| crystal | symmetry | case | experiment | functional | atomic volume [Å³ per atom] |
|---|---|---|---|---|---|
| zinc-blende beryllium sulfide | F-43m | - | - | DFT-PBE | 14.5 |
| w-aluminum nitride | - | - | volume = 10.43 Å³/atom (diffraction) | revPBE | 10.8 |
| monoclinic ZrWN | Cm | - | - | vdW-DF-C09 | 13.6 |
| fluorite-type cobalt disilicide | - | at 4 gigapascals | CoSi2 (Fm-3m) at ambient pressure: volume = 12.87 Å³/atom (diffraction) | DFT-PBEsol | 12.3 |
| orthorhombic MnCu$_{7}$Bi$_{4}$ | Amm2 | - | - | DFT-PBE | 18.4 |
| orthorhombic SrRuO$_{3}$ (SRO) | Imma | biaxial ε$_{∥}$ = +0.75%, (001) plane | unstrained SrRuO3 (Pnma): volume = 12.08 Å³/atom (diffraction) | PET-OMat-S (machine-learned potential) | 12.5 |
| alpha-alumina | R-3c | biaxial ε$_{∥}$ = -2.4%, (0001) plane | unstrained Al2O3 (R-3c): volume = 8.47 Å³/atom (diffraction) | DFT (LDA) | 8.1 |
| Ru2GeSi | P4/mmm | - | - | SevenNet-l3i5 (machine-learned potential) | 13.3 |
| Co3NiSi8 | Pm-3m | at 8 GPa | - | DFT-PBEsol | 12.2 |
| BeCd2 | Amm2 | - | - | PET-MAD-S 1.6 (machine-learned potential) | 19.0 |
| trigonal Cd$_{2}$HgS$_{2}$Se | P3m1 | biaxial ε$_{∥}$ = +0.8%, (0001) plane | - | DFT-PBE | 27.7 |
| rhombohedral BaAl$_{2}$ZrO$_{6}$ | R32 | - | - | rigid-ion Morse (force field) | 10.9 |
| hexagonal WP (tungsten phosphide) | P-6m2 | - | WP (Pnma): volume = 14.39 Å³/atom (diffraction) | DFT-PBE | 14.8 |
| tetragonal InCuH$_{2}$O$_{2}$ | P-4m2 | at 8 gigapascals | - | PBE+D3(BJ) | 9.9 |
| hexagonal GaBNSb | P-6m2 | - | - | r2SCAN+D3(BJ) | 19.0 |
| tetragonal Ba$_{2}$ScNbO$_{6}$ | P4/mmm | at 7.5 gigapascals | - | DFT-PBEsol | 13.2 |
| half-Heusler LuNiBi | - | - | - | DFT-r2SCAN | 21.5 |
| tetragonal Sr$_{2}$ZrNbO$_{6}$ | P4/mmm | at 16 gigapascals | - | DFT-r2SCAN | 12.7 |
| B2 cobalt aluminide | Pm-3m | - | - | DFT-PBE | 11.6 |
| tetragonal NbMoRu$_{2}$ | P4/mmm | biaxial ε$_{∥}$ = +0.75%, (100) plane | - | DFT-PBEsol | 15.0 |
| monoclinic Hf$_{2}$ZrTiS$_{8}$ | P2/m | - | - | PET-OMAD-S+D3(BJ) (machine-learned potential) | 19.4 |
| orthorhombic RuNbO$_{4}$ | Cmmm | - | - | DFT-PBEsol | 11.0 |
| Sr2MgWO6 | Fm-3m | +1.2% biaxial strain in the (001) plane | - | DFT-PBEsol | 12.5 |
| rhombohedral MgCdTe$_{2}$ | R3m | - | - | vdW-DF-cx | 34.6 |
| trigonal CaMg$_{2}$Bi$_{2}$ | P-3m1 | uniaxial strain ∥ [0001]: -1.5% | unstrained CaMg2Bi2 (P-3m1): volume = 29.76 Å³/atom (diffraction) | r2SCAN+D3(BJ) | 29.3 |
| monoclinic MoCrC$_{2}$S$_{2}$ | P2/m | - | - | DFT-PBEsol | 12.9 |
| trigonal Ge$_{7}$C | P3m1 | - | - | PET-OMAD-S (machine-learned potential) | 19.9 |
| TaSiGe2 | P-4m2 | - | - | PET-OMAD-S (machine-learned potential) | 22.6 |
| trigonal MgZnPI | P3m1 | at 8 gigapascals | - | DFT-PBE | 23.9 |
| orthorhombic Y$_{2}$GaSn$_{2}$As | Amm2 | - | - | DFT-PBE | 24.2 |
| HfZr2O6 | Immm | at 1.5 GPa | - | PET-OMAD-S (machine-learned potential) | 10.7 |
| PtPb2 | P31m | - | - | DFT (LDA) | 24.3 |